Simulation summary

With PBEsol, we obtain for NaGe2 in P-3m1 an elastic constant C13 of 15.89 GPa, an elastic constant C33 of 34.01 GPa, an elastic constant C44 of 9.69 GPa, a Poisson's ratio (Hill average) of 0.282, a longitudinal speed of sound in a polycrystal of 3.755 km/s and a transverse speed of sound in a polycrystal of 2.068 km/s. Experimentally, Sc (P63/mmc) has a highest zone-centre phonon of 230.5 cm⁻¹ (inelastic neutron scattering). Calculations on hcp Sc in P63/mmc with PBEsol (remark: without LO-TO splitting) yield a top optical phonon of 236 cm-1. With PBEsol, we obtain for B2 MgAu in Pm-3m (-2.4% uniaxial strain along [001], other dimensions held) a density of states within about 0.2 eV of the Fermi level of 0.268 states/eV per atom, a mean Fermi velocity of 13.13 10⁵ m/s, a Drude plasma energy (mean over directions) of 8.910 eV, a Drude plasma energy (in the basal plane) of 8.937 eV, a Drude plasma energy (along c) of 8.855 eV and a resistivity times mean free path, ρλ (mean over directions) of 8.605 10⁻¹⁶ Ω m². Calculations on perovskite KZnF3 with PBE+D3(BJ) yield a theoretical band gap of 4.16 eV.